With LDA, we obtain for ordered Sn<sub>0.5</sub>Ge<sub>0.4</sub>Si<sub>0.1</sub> in Cm, no. 8 (+2% uniaxial strain along [010]) a density of states N(E) averaged over approximately E<sub>F</sub> ± 0.2 eV of 0.081 states/eV per atom, an E(ε) − E(0) of 3.043 meV/atom and a uniaxial stress σ (positive in tension) of 1.774 GPa.
Calculations on β-MoGe2 in I4/mmm (+1% biaxial strain in the (001) plane) with GGA-PBE yield a strain component in the direction normal to (001) of -0.461 %.
With rigid-ion Morse (force field), we obtain for ilmenite-type MgSnO<sub>3</sub> a Voigt–Reuss–Hill shear modulus of 68.88 GPa, an E<sub>VRH</sub> of 179.2 GPa, a single-crystal elastic constant C11 of 286.4 GPa, a single-crystal elastic constant C12 of 115.7 GPa, a single-crystal elastic constant C13 of 84.26 GPa and a single-crystal elastic constant C33 of 225.7 GPa.
With PET-OMat-S (machine-learned potential), we obtain for Cd<sub>2</sub>AsCl in R-3m, no. 166 (at 4 GPa) a cell volume per atom of 23 Å³ per atom.
With GGA-PBE, we obtain for a sheet of BN (-1% biaxial strain in its plane) a calculated minimum direct energy gap of 4.724 eV.
Calculations on Hf<sub>2</sub>Ta<sub>3</sub>C<sub>5</sub> in C2/m, no. 12 (-2% uniaxial strain along [010]) with GGA-PBE (remark: doubtful) yield an E(ε) − E(0) of 10.30 meV/atom.
Calculations on Lu<sub>2</sub>CoIn<sub>3</sub> in P6<sub>3</sub>/mmc, no. 194 (no spin) with GGA-PBEsol yield a unit-cell edge length a of 5.748 angstrom, a c of 8.646 angstrom, a density of 10.11 g/cm^3 and a mean NN distance of 2.851 angstrom.
Calculations on BaCaTi<sub>2</sub>O<sub>6</sub> in Fm-3m, no. 225 (+0.75% biaxial strain in the (111) plane) with rigid-ion Morse (force field) yield a cell volume per atom of 12 Å³ per atom.
Calculations on SnHfO<sub>3</sub> in R-3, no. 148 with LDA yield an orientationally averaged effective hole mass (harmonic average) of 0.531 m_0.
With PET-MAD-S 1.6 (machine-learned potential), we obtain for Ti<sub>5</sub>SiN<sub>8</sub> in F-43m, no. 216 (-2% biaxial strain in the (001) plane) an E(ε) − E(0) of 11.31 meV/atom and a half-trace of the in-plane stress tensor (compression negative) of -8.924 GPa.
Calculations on HgCu2 in P-3m1 with GGA-PBE yield a ΔE<sub>f</sub> of 0.3 eV/atom.
Calculations on cubic PbTiO3 in Pm-3m (started as Pmmm) with GGA-PBE yield a ΔE<sub>f</sub> of -2.3 eV/atom. When PbTiO3 (macedonite, P4mm) is measured, the formation enthalpy is -1198.7 kJ/mol (298.15 K).
Calculations on HfWO<sub>5</sub> in C2, no. 5 with GGA-PBEsol yield a conduction-band effective mass of 2.02 m_0.
Calculations on Fe3Co2Pd in P4/mmm (on the lattice of Fe3Co2Ni) with GGA-PBEsol yield a net spin moment of 2.0 Bohr magnetons per atom.
With r²SCAN, we obtain for In<sub>2</sub>GaSb<sub>2</sub>As in Imm2, no. 44 a Debye temperature Θ<sub>D</sub> from the average sound velocity of 235.6 K.
Calculations on BaSr<sub>2</sub>Ti<sub>3</sub>O<sub>9</sub> in Cmmm, no. 65 with GGA-PBE (remark: doubtful: it includes the strain energy of another functional's geometry) yield a ΔE<sub>f</sub> of -3.1 eV/atom.
With LAK, we obtain for TiSi in Cmmm (-1.5% biaxial strain in the (001) plane) a cell volume per atom of 15 Å³ per atom.
Calculations on ordered Sn<sub>0.5</sub>Ge<sub>0.5</sub>S in Pmn2<sub>1</sub>, no. 31 with rVV10 (remark: without LO-TO splitting) yield a highest optical phonon frequency at Γ of 295 cm⁻¹.
Calculations on NbReSi<sub>4</sub> in C2/m, no. 12 (+0.8% biaxial strain in the (001) plane) with GGA-PBE yield a unit-cell edge length a of 8.628 angstrom, a unit-cell edge length b of 3.255 angstrom, a c of 6.489 angstrom, a density of 7.720 g/cm^3, a mean NN distance of 2.641 angstrom and a shortest bond length from Nb to its first coordination sphere of 2.647 angstrom.
With WC, we obtain for LaTaO<sub>4</sub> in P2/c, no. 13 (-0.5% uniaxial strain along [001]) a cell volume per atom of 14 Å³ per atom. When unstrained LaTaO4 (Cmc21) is measured, the volume is 13.72 Å³/atom (diffraction).
With GGA-PBE, we obtain for Mo<sub>2</sub>Ta<sub>2</sub>S<sub>7</sub>Se in P3m1, no. 156 a density of states N(E) averaged over approximately E<sub>F</sub> ± 0.4 eV of 0.331 states/eV per atom.
Calculations on Au<sub>3</sub>In<sub>3</sub>Sb<sub>2</sub> in Pmm2, no. 25 with PW91 yield a density of states N(E) averaged over approximately E<sub>F</sub> ± 0.2 eV of 0.452 states/eV per atom.
Calculations on Cu<sub>2</sub>Ga<sub>2</sub>SSe<sub>3</sub> in C2, no. 5 with LDA yield a density of 5.537 g/cm^3, a mean NN distance of 2.296 angstrom, a unit-cell edge length a of 12.09 angstrom, a unit-cell edge length b of 5.452 angstrom, a c of 5.440 angstrom and a β (conventional cell) of 116.4 deg.
Calculations on CoNi<sub>2</sub>Si<sub>6</sub> in P-3m1, no. 164 (-1.5% biaxial strain in the (0001) plane) with GGA-PBE yield a cell volume per atom of 13 Å³ per atom.